Calculated properties

Formula & Symmetry & Case & measured & Method & Remark & Result \\
\hline
indium scandium oxide In3ScO6 & R3, no. 146 & - & - & DFT (PBE) & - & unit-cell edge length a 5.523 Å; cell length c 14.71 Å; ρ 6.221 g cm⁻³; avg. NN distance rNN 2.127 Å \\
Nb4V2C3N3 & P3m1, no. 156 & - & - & r2SCAN+rVV10+SOC & - & calculated energy band gap 0.00 eV \\
ScGaAl2N4 & P4mm & -1% uniaxial strain along [100] & - & DFT (PBE) & doubtful & mean high-frequency relative permittivity 8.971; directionally averaged long-wavelength refractive index 2.995 \\
Cs5Cl3Br2 & Cmmm & -1% uniaxial strain along [010] & - & PBE0@PBE & - & calculated energy band gap 6.88 eV \\
lithium manganese fluoride Li2MnF6 & P-3m1, no. 164 & - & volume = 10.44 Å³/atom (diffraction) & PBE+U & - & cell volume per atom 10.8 Å³/atom \\
intermetallic Fe3PtNi4 & R-3m, no. 166 & - & - & DFT (PBE) & - & magnetic moment per atom 1.34 μB per atom \\
magnesium cadmium oxide Mg3Cd2O5 & I4/mmm, no. 139 & +1.2% biaxial strain in the (100) plane & - & vdW-DF-cx & - & calculated energy band gap 0.77 eV \\
In2SbAs & P-4m2, no. 115 & +3% biaxial strain in the (001) plane & - & DFT (PBE) & - & cell volume per atom 33.9 Å³/atom \\
HfTiSe4 & Cmmm & +4.5% uniaxial strain along [100] & - & r2SCAN meta-GGA & - & unit-cell edge length a 9.231 Å; lattice constant b 8.958 Å; cell length c 3.647 Å; ρ 5.972 g cm⁻³; avg. NN distance rNN 2.561 Å; minimum distance from Hf to its nearest neighbors 2.582 Å \\
tin lead silicide Sn2PbSi5 & Pm, no. 6 & - & - & DFT (PBE) & doubtful & density of states within about 0.2 eV of the Fermi energy 0.032 states/eV per atom \\
zircon-type GdVO4 & - & +2% biaxial strain in the (110) plane, other dimensions held & - & DFT (PBE) & - & hole effective mass (harmonic mean over directions) 4.764 m0; maximum atom-resolved spin moment 6.780 μ_B; E_strain 8.987 meV atom⁻¹; mean in-plane stress σ∥ (positive = tensile) 5.309 GPa \\
blue gold (AuIn2) & - & - & - & r2SCAN+D3(BJ) & - & density of states within about 0.2 eV of the Fermi energy 0.329 states/eV per atom; average vF 12.04 10⁵ m/s; G_VRH 23.42 GPa; E_VRH 63.60 GPa; elastic stiffness coefficient c11 99.89 GPa; elastic stiffness coefficient c12 62.02 GPa \\
ruthenium platinum oxide RuPtO4 & Cmmm, no. 65 & +1.5% uniaxial strain along [010], other dimensions held & - & DFT (PBEsol) & - & density of states within about 0.2 eV of the Fermi energy 0.627 states/eV per atom; E_strain 3.154 meV atom⁻¹; axial stress under uniaxial loading (tensile positive) 6.725 GPa \\
tungsten molybdenum oxide WMoO6 & Imma, no. 74 & +1.5% biaxial strain in the (001) plane & - & r2SCAN meta-GGA & - & calculated energy band gap 0.45 eV \\
rubidium potassium manganese fluoride RbK2Mn2F7 & I4/mmm, no. 139 & +1.5% biaxial strain in the (001) plane & - & MACE-MPA-0 (machine-learned potential) & not the ground state; without LO-TO splitting & highest optical phonon frequency at Γ 374 cm⁻¹ \\
intermetallic WNiAl3 & I4mm, no. 107 & at 10 GPa & - & DFT (PBE) & - & volumetric strain -5.831 % \\
SnHgS2 & P-6m2 & - & - & PBE0@PBE & - & calculated energy band gap 1.54 eV \\
tantalum vanadium oxide TaVO4 & P-42_1m, no. 113 & - & - & DFT (PBEsol) & doubtful & maximum atom-resolved spin moment 1.726 μ_B \\
PbSrZrSnO6 & P4/mmm, no. 123 & - & - & DFT (PBEsol) & - & calculated smallest direct gap 2.309 eV \\
In2NP & Pmc2_1, no. 26 & +2% uniaxial strain along [100] & - & r2SCAN+rVV10 & without LO-TO splitting & highest optical phonon frequency at Γ 526 cm⁻¹ \\
hexagonal K3Sb & - & +2% biaxial strain in the (0001) plane & - & DFT (PBEsol) & - & strain perpendicular to the (0001) plane -0.483 % \\
matlockite-type SrFBr & P4/nmm, no. 129 & +1.8% shear strain between [001] and [110] & - & DFT-LDA & - & calculated energy band gap 5.22 eV \\
PbSi3C2Ge2 & P3m1, no. 156 & - & - & DFT-LDA & doubtful: it includes the strain energy of another functional's geometry & E_f 0.24 eV/atom \\
indium gallium aluminum oxide In2GaAlO6 & P-6m2, no. 187 & +1% biaxial strain in the (0001) plane & - & DFT (PBE) & without LO-TO splitting & highest optical phonon frequency at Γ 699 cm⁻¹ \\
Ag2Sb8O21 & C2/m & - & - & SevenNet-l3i5 (machine-learned potential) & - & lowest zone-centre optic mode frequency (negative when imaginary) 46.44 cm⁻¹ \\
V3IrPd2 & Pmma & - & - & DFT (PBE) & - & maximum atom-resolved spin moment 0.100 μ_B \\
intermetallic ScCrGa2 & P4/mmm, no. 123 & - & - & MACE-MPA-0 (machine-learned potential) & not the ground state & cell volume per atom 16.6 Å³/atom \\
B1 KCl & - & - & volume = 30.94 Å³/atom (diffraction) & SevenNet-0 (machine-learned potential) & - & cell volume per atom 32.3 Å³/atom \\
intermetallic CoCu3 & Pmmm, no. 47 & +2% biaxial strain in the (001) plane & - & DFT (PBE) & - & magnetic moment per atom 0.40 μB per atom \\
tungsten oxide WO3 & P-42_1m, no. 113 & - & WO3 (P21/c): volume = 13.24 Å³/atom (diffraction) & DFT-LDA & - & cell volume per atom 13.7 Å³/atom \\
AsI3 & R-3, no. 148 & +1.6% uniaxial strain along [1-100] & - & r2SCAN+D3(BJ) & - & average electron effective mass 0.76 m0 \\
indium gallium sulfide InGaS2 & - & 2D slab, -0.5% biaxial strain in its plane & - & RPBE & - & E_strain 0.346 meV atom⁻¹; mean normal membrane stress (tension positive) -0.369 N/m \\